Calculated properties

Crystal & Symmetry & System & measured & Functional & Calculated electronic band gap [eV] \\
\hline
rhombohedral ordered Hf0.8Ti0.2N & R-3m & - & - & PBEsol & 0.00 \\
rhombohedral Mn1 Se1 & R-3m & +2% (11-20) biaxial strain & unstrained Mn1 Se1 (NaCl type, Fm-3m): band gap 2.5 eV & HSEsol & 1.92 \\
orthorhombic ordered CsSnBr1.5I1.5 & Pmmm & +1.5% biaxial strain parallel to (001), zero out-of-plane strain & unstrained CsSnBr1.5I1.5 (alloy, Pm-3m): band gap 1.56 eV (diffuse reflectance) & HSE06@PBE & 1.11 \\
AlVO4 & P-421m & - & - & PBE0 & 2.85 \\
orthorhombic Ni2Ge & - & - & - & PBE & 0.00 \\
tetragonal ordered Si0.5Sn0.5O2 & P-4m2 & - & - & HSE06@PBE & 3.13 \\
CuGaW2O8 & P2 & -2% uniaxial strain along [100] & - & AM05 & 0.56 \\
tetragonal Al2 La1 O6 Y1 & I-42m & 1.5 GPa & - & SCAN & 4.22 \\
ZrSi5N8 & Pm & - & - & r2SCAN & 3.04 \\
rhombohedral Ga1 In2 Lu1 O6 & R3 & - & - & HSE06@PBE & 3.44 \\
trigonal Cl6 Cs2 Cu1 In1 & P-3m1 & - & - & PBE0 & 3.72 \\
tetragonal ordered Hf0.5Zr0.5Se2 & P-4m2 & 2 GPa & - & WC & 0.25 \\
tetragonal Ge1 O1 & P4/nmm & - & - & HSEsol & 1.87 \\
orthorhombic Au2 Br3 K1 & Cmcm & - & - & PBE & 2.43 \\
rhombohedral Al1 Co1 & R-3m & +1% biaxial strain parallel to (0001), zero out-of-plane strain & unstrained Al1 Co1 (Pm-3m): band gap 0 eV (metallic, no gap) & r²SCAN+rVV10 & 0.00 \\
HfTa2C2Si & P3m1 & - & - & LDA & 0.00 \\
trigonal ordered Sn0.125Si0.875C & P3m1 & +1.6% (0001) biaxial strain & - & GLLB-SC & 2.13 \\
trigonal N4 Ta1 Ti2 W1 & P3m1 & +3% (0001) biaxial strain & - & PBEsol & 0.00 \\
tetragonal In2 O6 W1 & P42/mnm & -1% (001) biaxial strain & - & HSE06+D3(BJ)-ATM & 2.94 \\
Zr2NiZnGe2 & Immm & -0.8% biaxial strain in the (010) plane & - & PBE & 0.00 \\
trigonal Al3 As1 P2 & P3m1 & - & - & HSE06@PBE & 2.03 \\
trigonal Ge2 Sb1 Sc1 Te5 & P3m1 & +1.6% strain along [1-100], no Poisson relaxation & - & rev-vdW-DF2 & 0.37 \\
Cd8STe7 & Pmmm & - & - & PBEsol & 0.00 \\
triclinic O4 Rb4 Sn1 & P-1 & uniaxial strain ε = +2% along [100] & - & PBEsol0 & 4.30 \\